tetragonal urea (CH4ON2): theory against experiment

Formation energy: measured: -333.4 kJ/mol, or -0.4319 eV/atom (formation enthalpy, 298.15 K, oxygen-bomb combustion calorimetry) | calculated: PBE -0.524 eV/atom; the RPA on formation and cohesion (on r²SCAN's orbitals) -0.46 eV/atom; r2SCAN -0.547 eV/atom; r²SCAN+rVV10 -0.572 eV/atom
C44: measured: 6.2 GPa (293 K, adiabatic constants) | calculated: r²SCAN+rVV10 9.2 GPa
C66: measured: 10.6 GPa (293 K, adiabatic constants) | calculated: r²SCAN+rVV10 23.9 GPa
Volume: measured: 9.11 Å³/atom (293 K, diffraction); 9.23 Å³/atom (81 K, diffraction); 9.44 Å³/atom (diffraction); 9.12 Å³/atom (100 K, diffraction) | calculated: r²SCAN+D3(BJ) 8.747 Å³/atom; r2SCAN 9.08 Å³/atom; SevenNet-0+D3(BJ) (machine-learned potential) 8.84 Å³/atom; MACE-MPA-0+D3(BJ) (machine-learned potential) 9.381 Å³/atom; r²SCAN+rVV10 8.69 Å³/atom; CHGNet 0.3.0+D3(BJ) (machine-learned potential) 8.852 Å³/atom; PBE 9.91 Å³/atom; LDA 7.96 Å³/atom; rVV10 8.862 Å³/atom; HSE06+D3 8.871 Å³/atom
Lattice constant c: measured: 4.688 Å (60 K, diffraction); 4.695 Å (123 K, diffraction); 4.686 Å (293 K, diffraction) | calculated: HSE06+D3 4.664 Å
Lattice constant a: measured: 5.645 Å (293 K, diffraction); 5.576 Å (100 K, diffraction) | calculated: HSE06+D3 5.514 Å